First-principles data

- tetragonal GaCrTeO6 (#102): r2SCAN+U maximum local moment m_max 2.43 μ_B, magnetisation μ0M 0.00 T, energetic preference for ferromagnetism over the lowest-lying alternative ordering -2 meV per magnetic atom
- cubic Ba2CaOsO6 (#225): r2SCAN meta-GGA V/N 14.6 Å3/atom [lab value: volume = 14.60 Å³/atom (diffraction)]
- hexagonal Sc6Ni2Si (#189): r2SCAN meta-GGA V/N 19.4 Å3/atom
- brannerite-type MgV2O6 (#12): HSE06 hybrid DFT computed band gap 4.16 eV
- orthorhombic Ca2Ta2O7 (#63): r2SCAN meta-GGA computed minimum vertical gap between the valence and conduction bands 3.43 eV
- tetragonal YFe2Si2 (#139), u: 6.5, double counting: fixed, bands: pbesol, kelvin: 600: PBEsol+DMFT at 600 K with U = 6.5 eV and a fixed double counting smaller of the magnetic-ion shares of the valence and conduction band edge states in DMFT, taken as 0 when no gap exists or a wide band sets it 0.00 %
- Zr2BS MAX phase: r2SCAN meta-GGA net spin moment 0.00 μB per atom
- P (C2/m): CCSD(T) on pairs of molecules (with Hartree-Fock, MP2 and D4 for the rest) E_latt from CCSD(T) 68.0 kJ mol⁻¹
- orthorhombic BiMnO3 (#62), double counting: following, bands: pbesol, kelvin: 600: PBEsol+DMFT at 600 K smaller of the magnetic-ion shares of the valence and conduction band edge states in DMFT, taken as 0 when no gap exists or a wide band sets it 0.00 %
- tetragonal Cd5TeS4(0 0 1) slab (#119): r2SCAN+rVV10 E_surf 0.58 J m-2
- triclinic Sb8Se9S3 (#2): a photovoltaic cell's simulation (drift-diffusion, with HSE06's gap and AMSET on r2SCAN's bands) PCE under a 405 nm laser 26.3 %, FF (laser, λ = 405 nm) 82 %, short-circuit current per unit incident power under 405 nm laser illumination 327 mA/W, open-circuit voltage (VOC) at a laser wavelength of 405 nm 0.98 V
- rhombohedral Hg3Ga2S6 (#146): HSE06 hybrid DFT computed band gap 1.75 eV
- cubic As (#217): diffusion Monte Carlo on cohesion (with LDA's fixed nodes) DMC cohesive energy 2.72 eV atom⁻¹ [lab value: As (R-3m): cohesive energy = 301.8 kJ/mol, or 3.128 eV per atom (enthalpy of atomisation)]
- orthorhombic KFeF4 (#63): PBEsol+DMFT at 600 K DMFT fractional weight of one magnetic ion species in the states at the poorer gap edge 51 %
- hexagonal YCo3B2 (#191): DFT (PBEsol) E_form -0.56 eV atom⁻¹
- monoclinic BaGa4Se7(1 0 -1) slab (#7): r2SCAN meta-GGA E_surf 0.35 J m-2
- orthorhombic LaRhSb (#62): the RPA on formation and cohesion (on r2SCAN's orbitals) formation energy from exact exchange plus RPA correlation (EXX+RPA) -1.032 eV atom⁻¹
- trigonal Cd5Te4S (#156): r2SCAN+rVV10 V/N 32.6 Å3/atom
- Co2Si (Pnma): r2SCAN, under hydrostatic pressure B (hydrostatic compression) 231.6 GPa
- Na3AsS4 (I-43m): r2SCAN+rVV10, harmonic softest optical mode frequency at the Γ point (r2SCAN, negative for an unstable mode) 77 cm^-1, highest optical phonon frequency at the Gamma point calculated with r2SCAN without LO/TO splitting 402 cm^-1, min. cell-doubling phonon freq. (r2SCAN, imaginary as negative) -48 cm^-1, most negative vibrational frequency with the r2SCAN meta-GGA (0 if all frequencies are real) -48 cm^-1, max. phonon freq. (r2SCAN) 425 cm^-1
- tetragonal Ca2ZnN2 (#139): HSE06 hybrid DFT computed minimum vertical gap between the valence and conduction bands 1.97 eV [lab value: smallest direct gap = 1.9 eV (crystalline Ca2ZnN2, powder)]
- Sc6SbSe5 (C2/m): r2SCAN meta-GGA net spin moment 0.00 μB per atom
- In2Te (P-3m1): r2SCAN+rVV10 E_form -0.27 eV atom⁻¹ [lab value: In2Te (orthorhombic, Pnnm): formation enthalpy = -79.9 kJ/mol (298 K)]
- K2TeS4 (C2/m), (22-1) surface: r2SCAN+rVV10 E_surf 0.36 J m-2